First-principles data

Al1 Mn1 Pt2, film with its surfaces parallel to the (110) planes, thickness ≈ 12 Å by DFT-HSE06 (remark: not the ground state) → D(E) averaged from about 0.2 eV below to about 0.2 eV above E_F 0.305 states/eV per atom, spin polarisation near the Fermi level -9.20 %, maximum local spin moment 4.558 μB
As1 Au1 N2 Ti4 (space group P6̄m2) by SevenNet-l3i5 (machine-learned potential) → c44 53.56 GPa, Poisson's ratio (Voigt–Reuss–Hill average) 0.324, speed of sound (longitudinal, polycrystalline) 5.328 km s⁻¹, transverse acoustic velocity v_T in polycrystalline form 2.720 km s⁻¹, Debye temperature from elastic constants 382.2 K
B5 Fe12 Si1 (space group Immm) by DFT-PBEsol → D(E) averaged from about 0.4 eV below to about 0.4 eV above E_F 1.071 states/eV per atom, spin polarisation near the Fermi level -1.59 %, maximum local spin moment 0.800 μB
MnRhCoGe (space group F-43m) by DFT (LDA) → D(E) averaged from about 0.4 eV below to about 0.4 eV above E_F 0.555 states/eV per atom, spin polarisation near the Fermi level 3.16 %, maximum local spin moment 3.230 μB
Br2 Nb1 Se2 (space group C2/m), free-standing 2D crystal, 1 layer thick by HSE06+D3 → ionization potential (IP) 5.9 eV
HfTiV2O8 (space group Pm) by rSCAN (remark: doubtful: it includes the strain energy of another functional's geometry) → energy relative to the composition-weighted average of TiVO₄ and HfVO₄ in their Pmc21 forms -0.746 meV per atom
Al2 Mo2 Ti1, film with its surfaces parallel to the (100) planes, thickness ≈ 10 Å, indices referred to the ordered cell by DFT-PBEsol → D(E) averaged from about 0.2 eV below to about 0.2 eV above E_F 0.728 states/eV per atom
Mg1 Pb1 Se3 Sn1 (space group P3m1), (112̄0) slab, 6.2 Å thick film by DFT-HSE06 → specific surface energy 0.4 J/m^2
BaCa2Mg (space group P4/mmm), (110) surface, 8.3 Å film by DFT-r2SCAN → workfunction 2.5 eV
ordered Sr₀.₂₅Ca₁.₇₅Ni (space group P1) by DFT-r2SCAN → ΔH_f -0.1 eV/atom
ScTiCo2 (space group P4/mmm), (110) surface, 4.2 Å film by DFT-PBEsol → magnetic moment 0.0 Bohr magnetons per atom
Al4 Ir1 Si2 Y1 (space group P4/mmm), Zn(Al) center, substitution level 1/16 by r2SCAN+rVV10 → D(E) averaged from about 0.4 eV below to about 0.4 eV above E_F 0.279 states/eV per atom
Ag1 Cu1 Zn2 (space group I4̄m2), (100) slab, 5.6 Å thick film by DFT (LDA) (remark: doubtful: it includes the strain energy of another functional's geometry) → specific surface energy 1.5 J/m^2
MgHgZnS3 (space group C2), Sb substituting for Hg, 1 in 5 by GW (G0W0@r2SCAN) (remark: doubtful) → calculated maximum bandgap in the neighbourhood of the Fermi energy 1.150 eV
Fe1 Mn1 Ti2 (space group P4/mmm), (110) slab, 6.2 Å thick film by DFT-r2SCAN (remark: doubtful) → D(E) averaged from about 0.2 eV below to about 0.2 eV above E_F 0.877 states/eV per atom, spin polarisation near the Fermi level -37.50 %, maximum local spin moment 3.387 μB
zinc blende ZnS (space group F4̄3m) by RS-DDH → calculated maximum bandgap in the neighbourhood of the Fermi energy 3.465 eV, calculated gap between the highest occupied and lowest unoccupied levels 3.465 eV; vs expt.: band gap 3.7 eV (295 K, optical transmission)
Ta3Mo2 (space group R-3m), neutral Ta vacancy (next to 6 Mo and 8 Ta), 35-atom cell, Ta-rich by DFT-PBEsol → ΔE_f 5.0 eV
O4 Ti3 (space group I4/mmm), F(O) center (4-fold site), substitution level 1/20 by GFN1-xTB (tight binding) → D(E) averaged from about 0.4 eV below to about 0.4 eV above E_F 1.843 states/eV per atom
Ti4Rh3Co (space group P4/mmm) by r2SCAN+rVV10 → D(E) averaged from about 0.4 eV below to about 0.4 eV above E_F 0.951 states/eV per atom, maximum local spin moment 1.467 μB
Cd2 Hg1 S1 Se2 (space group P3m1), As(Se) center (next to 1 Cd and 3 Hg), substitution level 1/8 by optB88-vdW (remark: doubtful: the moment doesn't fit the electron count, so bands are partly filled on this k-mesh) → calculated gap between the highest occupied and lowest unoccupied levels 0.000 eV
As1 In4 N1 P2 (space group Pmm2), S(P) center, substitution level 1/8 by DFT-PBEsol → D(E) averaged from about 0.4 eV below to about 0.4 eV above E_F 0.112 states/eV per atom
Ge4Si7C (space group R3) by r2SCAN+rVV10 → calculated maximum bandgap in the neighbourhood of the Fermi energy 0.286 eV, calculated gap between the highest occupied and lowest unoccupied levels 0.286 eV
Ni2 Sn1 Tb2 (space group P4/mbm) by PBEsol+SOC → D(E) averaged from about 0.2 eV below to about 0.2 eV above E_F 3.404 states/eV per atom, maximum local spin moment 5.727 μB, largest magnitude of the atomic orbital moment μ_L 1.630 μB
Ge1 V5 (space group Cmmm), (100) slab, 4.1 Å thick film by DFT-r2SCAN → calculated electronic band gap 0.0 eV
Cu1 Ga6 Pd5 (space group C2/m), V(Ga)[0] center (8-fold site), supercell size: 36 atoms, reference: pure elements by DFT-PBEsol → ΔE_f 0.3 eV
Sc2AsSb (space group P4/mmm), (110) surface, 16.9 Å film by WC → calculated electronic band gap 0.0 eV
In2GaTe3 (space group P-3m1), Sn substituting for Ga, 1 in 4 by DFT-r2SCAN → D(E) averaged from about 0.4 eV below to about 0.4 eV above E_F 0.429 states/eV per atom
Pd2 Sb1 Zr1 (space group P6₃/mmc), V(Zr)[0] center, 32-atom supercell by AM05 → D(E) averaged from about 0.4 eV below to about 0.4 eV above E_F 0.589 states/eV per atom
wurtzite ZnSe, Ta(Zn) center, substitution level 1/24 by DFT-PBEsol (remark: doubtful: the moment doesn't fit the electron count, so bands are partly filled on this k-mesh) → cell spin magnetic moment 2.75 μB, maximum local spin moment 1.310 μB
In3 N8 Sc4 Y1 (space group Pm), O(N) center (site 5 of 8), substitution level 1/16 by DFT-HSE06 (remark: doubtful: it includes the strain energy of another functional's geometry) → energy of substitution -2.1 eV
Mg3 S1 Se2 (space group Immm), (010) slab, 10.7 Å thick film by DFT-HSE06 → ionization potential (IP) 5.7 eV
ordered Ga₁.₅Al₀.₅NAs (space group Cm), (010) slab, 8.9 Å thick film by DFT-r2SCAN → ionization potential (IP) 4.8 eV